We ran r2SCAN on monoclinic HfTa2 in C2/m, #12 and found that its ρ_calc is 15.47 g/cc, its decomposition energy (negative if stable) is 106 meV atom⁻¹, its crystal binding energy relative to isolated atoms is 7.33 eV/atom and its DOS(E_F) is 1.15 per eV per atom.
We ran HSE06 on rhombohedral scandium tungstate (Sc2W3O12) in R-3c, #167 and found that its theoretical minimum vertical gap between the valence and conduction bands is 5.81 eV and its theoretical E_g (with SOC) is 5.72 eV.
When monoclinic MgTi5O10 in P2_1/m, #11 is calculated with r2SCAN, the theoretical energy band gap is 0.00 eV.
When monoclinic BaSrPt2O6 in P2_1/c, #14 is calculated with r2SCAN, the magnetic moment per atom is 0.00 μB per atom.
When tetragonal Mg3Hg4Cd8InS16 in P-4m2, #115 is calculated with HSEsol, the volume is 24.5 A^3/atom.
We ran r2SCAN on tetragonal LiGa3As2S2 in P-4m2, #115 and found that its theoretical energy band gap is 1.31 eV.
We ran HSE06 on triclinic Ac2Si2S7 in P-1, #2 and found that its wavenumber of the most intense infrared band (HSE06) is 480 1/cm, its integrated molar absorption coefficient of the strongest IR line at the HSE06 level is 603 km/mol per formula unit, its total IR intensity per unit volume (HSE06) is 19.42 km/mol per Å³, its relative contribution of the most intense peak to the total infrared intensity at the HSE06 level is 12 % and its highest Γ-point phonon frequency without LO–TO splitting (HSE06) is 593 1/cm.
We ran r2SCAN on hexagonal Ta2Co3Si (0001) in P6_3/mmc, #194 and found that its surface formation energy is 2.74 J/m².
When Be4BPS4 in R3m (start: r²SCAN) is calculated with GW (G₀W₀@r2SCAN), the theoretical energy band gap is 3.87 eV.
When rhombohedral Cu2ReCl6 in R-3, #148 is calculated with optB88-vdW, the E_f is -0.75 eV/atom.
We ran r2SCAN+U on monoclinic FeAlO3 in C2/m, #12 and found that its B_0 is 183 GPa.
When trigonal Ta14InGa3SnC10 in P3m1, #156 is calculated with r2SCAN, the volume is 13.5 A^3/atom.
When Mg8Zn3O11 in R-3m is calculated with HSE06, the volume is 9.4 A^3/atom.
We ran PBEsol ΔSCF, scaled to measurement on NaLiCa2Lu2Si2O8F4 in Fdd2 and found that its estimated energy of the first Ce³⁺ 4f–5d absorption band is 3.01 eV.
When hexagonal NaNbSe2 (0001) in P6_3/mmc, #194 is calculated with r2SCAN+rVV10 (remark: may be polar), the surface formation energy is 1.07 J/m².
When hexagonal Ca5V3O13 in P-6, #174 is calculated with r2SCAN, the G is 31 GPa and the Young's modulus is 82 GPa.